- AgCd2GaS4 (Pmn21): r²SCAN volume 23.5 Å³/atom [experiment: volume 23.30 Å³/atom (293 K, diffraction)]
- UN (uranium nitride) (Fm-3m): BEEF-vdW lattice constant a 4.908 Å [experiment: a = 4.88 Å (face-centred cubic)]
- Mo2S3 (molybdenum sesquisulfide) (P21/m): r²SCAN formation energy -0.82 eV/atom [experiment: formation enthalpy -407.1 kJ/mol (298.15 K, from regression of equilibrium data, high-temperature equilibrium data)]
- C15 Al2Sc (Fd-3m): PET-OMATPES (a learned potential that was trained on r²SCAN), at its own relaxed structure and not DFT's volume 18.0 Å³/atom
- CeRu4Sb12 (Im-3): revPBE lattice constant a 9.422 Å [experiment: a = 9.272 Å]
- rock salt potassium bromide: MS2 calculated least direct gap 5.10 eV [experiment: band gap 7.4 eV]
- Hf5Sn3 (P63/mcm): r²SCAN+D4 formation energy -0.45 eV/atom
- Cs2HfF6 (cesium hexafluorohafnate) (P-3m1): BLYP (remark: without LO-TO splitting) highest zone-center phonon 546 cm-1
- rhombohedral antimony (R-3m): GGA-PBE elastic constant C33 35.4 GPa, elastic constant C44 28.0 GPa, elastic constant C66 33.2 GPa [experiment: C33 45 GPa (single crystal, 295 K), C44 39.5 GPa (295 K, quoted from Pace et al.), C66 34.2 GPa (single crystal, 298 K)]
- rock salt rubidium fluoride (Fm-3m), at the r2SCAN geometry: G₀W₀@PBE calculated band gap 9.58 eV [experiment: band gap 10.4 eV]
- 1T-TiSe2 (P-3m1): PBE0 lattice constant a 3.552 Å, lattice constant c 6.699 Å [experiment: a = 3.541, c = 5.986 Å (CdI2 type)]
- Au (gold): BEEF-vdW bulk modulus 114 GPa [experiment: bulk modulus 166 GPa (fcc)]
- orthorhombic bismuth tungstate (Pca21), at the r2SCAN geometry: HISS calculated band gap 3.85 eV
- CoS2 (cobalt disulfide) (Pa-3): optB86b-vdW magnetic moment 0.33 μB/atom [experiment: saturation moment per atom 0.3 μB (pyrite)]
- rock-salt PbSe (Fm-3m): r²SCAN+rVV10, Reuss's bound at 300 K bulk modulus 51 GPa [experiment: bulk modulus 54.1 GPa (298 K)]
- cubic zinc sulfide: OFR2 lattice constant a 5.357 Å [experiment: a = 5.42 Å (zinc blende, 300 K)]
- zinc-blende CuCl (F-43m): revPBE+D3 bulk modulus 57 GPa [experiment: bulk modulus 38.1 GPa (powder, high-pressure neutron diffraction)]
- trirutile cobalt tantalate: GGA-PBEsol lattice constant a 4.750 Å, lattice constant c 8.996 Å [experiment: a = 4.74, c = 9.18 Å (tetragonal, FeTa2O6 type)]
- KI (Fm-3m): r²SCAN+rVV10 longitudinal speed of sound 2.71 km/s, transverse speed of sound 1.49 km/s, Debye temperature 133 K [experiment: longitudinal speed of sound 2.623 km/s, transverse speed of sound 1.371 km/s (NaCl structure, polycrystal, derived from elastic constants and density, VRH average), Debye temperature 132 K (limit as T approaches 0 K)]
- AuI (gold(I) iodide) (P42/ncm): r²SCAN+D3 calculated least direct gap 2.11 eV
- CuY (Pm-3m): vdW-DF2 lattice constant a 3.552 Å [experiment: a = 3.477 Å (300 K)]
- AsCNb2 MAX phase: GGA-PBE longitudinal speed of sound 6.84 km/s, transverse speed of sound 3.92 km/s, Debye temperature 529 K [experiment: Debye temperature 520 K (211 MAX phase, calorimetric)]
- B2 ScIr (Pm-3m): r²SCANh volume 16.5 Å³/atom [experiment: volume 16.48 Å³/atom (diffraction)]
- NaCl-type barium sulfide: vdW-DF-cx elastic constant C33 108 GPa, elastic constant C44 17.4 GPa, elastic constant C66 17.4 GPa
- bismuthinite (Bi2S3) (Pnma): GGA-PBE (remark: of the electrons alone, at long wavelengths) refractive index 3.49, birefringence 0.700
- KB6 (potassium hexaboride) (Pm-3m): SCAN volume 10.6 Å³/atom
- B2 RuAl (Pm-3m): r²SCANh bulk modulus 230 GPa [experiment: bulk modulus 208 GPa (polycrystal, experimental column of Table 8)]
- EuGe2-type strontium digermanide: rev-vdW-DF2 volume 25.4 Å³/atom [experiment: volume 25.11 Å³/atom (diffraction)]
- Cd2SiO4 (Fddd): rev-vdW-DF2 elastic constant C33 265 GPa, elastic constant C44 21.3 GPa, elastic constant C66 39.1 GPa
- tetragonal trinickel phosphide: MACE-MPA-0 (a learned potential that was trained on PBE), at its own relaxed structure and not DFT's formation energy -0.45 eV/atom [experiment: formation enthalpy -50.2 kcal/mol (298 K)]
- lawrencite (ferrous chloride) (R-3m): r²SCANh (remark: in its own antiferromagnetic order) magnetic moment 0.00 μB/atom [experiment: saturation moment per atom 1.467 μB (single crystal, in a saturating field, 4.2 K, saturation magnetisation above the metamagnetic transition)]
- hexagonal tungsten carbide (P-6m2): RPBE elastic constant C33 920 GPa, elastic constant C44 292 GPa, elastic constant C66 229 GPa [experiment: C33 972 GPa (single crystal), C44 328 GPa (single crystal)]